When unstrained VPt3 (phase not stated) is measured, the ordered moment is 1 μB (for V, 1.7 K, atomically ordered).
Q: What does MN15-L give for VPt3 in Pm-3m (+2% uniaxial strain along [111], other dimensions held)?
A: The mean density of states in a window of roughly ±0.2 eV centred on EF is 1.037 states/eV per atom, the DOS spin polarization near EF is 68.30 % and the largest single-site spin moment (m_max) is 2.080 μ_B.

Task: estimate the r²SCAN+SOC result for Ir₂MoTi₃ in Cmmm ((001) biaxial strain, ε = -0.5%).
Answer: mean density of states in a window of roughly ±0.2 eV centred on EF 0.390 states/eV per atom, strain energy per atom 0.879 meV atom⁻¹ and average in-plane stress (σxx + σyy)/2 (tensile > 0) -1.845 GPa

Task: estimate the DFT (PBEsol) result for Ir₄ScY in F-43m.
Answer: mean density of states in a window of roughly ±0.2 eV centred on EF 0.705 states/eV per atom, isotropic shear modulus μ (Hill approximation) 98.17 GPa, Young's modulus (Voigt–Reuss–Hill average) 257.5 GPa, single-crystal elastic constant C11 324.5 GPa, single-crystal elastic constant C12 179.3 GPa and single-crystal elastic constant C44 120.1 GPa

Task: estimate the PET-OMAD-S (machine-learned potential) result for MoTa₃ in P4/mmm.
Answer: heat of formation -0.07 eV per atom

Task: estimate the HSE06+D3(BJ) result for PtSSnTe₃ in P3m1.
Answer: mean density of states in a window of roughly ±0.2 eV centred on EF 0.376 states/eV per atom

Task: estimate the DFT (PBEsol) result for Mg3Hg3S4Te2 in P3m1.
Answer: heat of formation -0.59 eV per atom

Task: estimate the MACE-MPA-0 (machine-learned potential) result for ScHf3Ta2 in P-62m (remark: doubtful: the cell is unstable against strain in DFT).
Answer: isotropic shear modulus μ (Hill approximation) 30.99 GPa, Young's modulus (Voigt–Reuss–Hill average) 85.74 GPa, single-crystal elastic constant C11 157.0 GPa, single-crystal elastic constant C12 120.5 GPa, single-crystal elastic constant C13 85.68 GPa and single-crystal elastic constant C33 205.5 GPa

Task: estimate the DFT-LDA result for Ag2CdGeS4 in I-4 (+2.25% biaxial strain in the (001) plane).
Answer: lowest Γ-point phonon frequency excluding acoustic modes (imaginary reported as negative) 25.61 cm⁻¹

Task: estimate the r2SCAN meta-GGA result for high-pressure clinoenstatite (MgO₃Si).
Answer: lowest Γ-point phonon frequency excluding acoustic modes (imaginary reported as negative) 167.8 cm⁻¹

As measured, AuTa3 (Pm-3n) has a volume of 17.78 Å³/atom (diffraction).
Q: What does r2SCAN meta-GGA give for A15 AuTa₃?
A: The average volume per atom is 17.7 Å³/atom.

Measurements on LaNbO4 (monoclinic fergusonite, C2/c) find a band gap of 4.35 eV (powder, UV-vis diffuse reflectance).
Q: What does HSE06 hybrid DFT give for LaNbO₄ in F-43m?
A: The computed band gap Eg is 5.90 eV.

Q: What does PET-OMAD-S (machine-learned potential) give for Co₄NbTa₄W₂Zr in Amm2?
A: The lowest Γ-point phonon frequency excluding acoustic modes (imaginary reported as negative) is 86.49 cm⁻¹.

Task: estimate the DFT (PBEsol) result for AgLi₂PS₄ in I-42m.
Answer: conduction-band effective mass 0.59 m0

Task: estimate the r²SCAN+rVV10 result for WSn3S3Se5 in P3m1.
Answer: density ρ 6.018 g/cm^3, ⟨dNN⟩ 2.601 Å, unit cell dimension a 3.667 Å, unit-cell parameter c 24.43 Å and mean distance d_avg of the 6 nearest atoms from the W site 2.543 Å

Task: estimate the DFT (PBEsol) result for Cs₂F₆Hf in P-3m1.
Answer: heat of formation -3.45 eV per atom

Q: What does DFT (PBEsol) give for AgAl7 in Cmmm?
A: The bulk modulus is 87 GPa.

Q: What does r2SCAN meta-GGA give for CdSiO3 in Ibam?
A: The static εr is 7.4.

Task: estimate the r2SCAN meta-GGA result for AgCoMg₂ in P4/mmm (remark: doubtful: a missing or small moment may come from starting with too little spin, or none).
Answer: average volume per atom 15.5 Å³/atom

Task: estimate the GLLB-SC result for CaMg₂Sb₂ in P-3m1 ((0001) biaxial strain, ε = +3%).
Answer: harmonic average of the effective mass of holes over crystal directions 0.248 m0

Task: estimate the MACE-MPA-0 (machine-learned potential) result for B₃N₂P in Imm2 ((100) biaxial strain, ε = +1.2%) (remark: without LO-TO splitting).
Answer: highest Γ-point phonon frequency 689 cm⁻¹

Task: estimate the DFT (PBEsol) result for AlBa₂NbO₆ in Fm-3m.
Answer: computed band gap Eg 3.07 eV

Q: What does DFT (PBEsol) give for Co₄NiPt₃ in C222?
A: The bulk modulus is 248 GPa.

Q: What does HSE06 hybrid DFT give for Zn2SiSeS3 in P1?
A: The computed band gap Eg is 3.38 eV.

Task: estimate the DD-RSH-CAM result for K₂NaO₈Ta in I-42m.
Answer: computed Eg^dir 8.626 eV